First-principles data

Within DFT (r2SCAN), beta-cadmium monouranate (remark: without LO-TO splitting) is found to have an ω_max(Γ) of 720 1/cm.
Conduction-band electrons in trigonal Au3 Cs1 S2 in P-3m1 was studied in HSE06 with spin–orbit coupling, where its Seebeck coefficient α for a doping density of 1e+18/cm³ at 600 K equals -584 μV K⁻¹, its Seebeck coefficient α for a doping density of 1e+19/cm³ at 600 K equals -390 μV K⁻¹, its Seebeck coefficient α for a doping density of 1e+20/cm³ at 600 K equals -218 μV K⁻¹ and its Seebeck coefficient α for a doping density of 1e+21/cm³ at 600 K equals -96 μV K⁻¹.
Sr4CoTiO8 in Cmmm was studied in r2SCAN+U, where its Co–O nearest-neighbor distance equals 1.87 Å, its Ti–O nearest-neighbor distance equals 1.94 Å and its Sr–O nearest-neighbor distance equals 2.48 Å.
hexagonal titanium carbosilicide in P6_3/mmc was studied in DFT (r2SCAN), where its linear thermal expansion coefficient αa at 300 K equals 6.8 10⁻⁶/K, its thermal expansion coefficient along the b axis at 300 K equals 6.8 10⁻⁶/K and its αc(300 K) equals 7.6 10⁻⁶/K. Experimentally, it has a linear thermal expansion coefficient of 8.9 10⁻⁶/K (powder, in the basal plane, 298 to 1073 K, high-temperature X-ray diffraction) and a linear thermal expansion coefficient of 9.3 10⁻⁶/K (312 MAX phase, along c, high-temperature diffraction).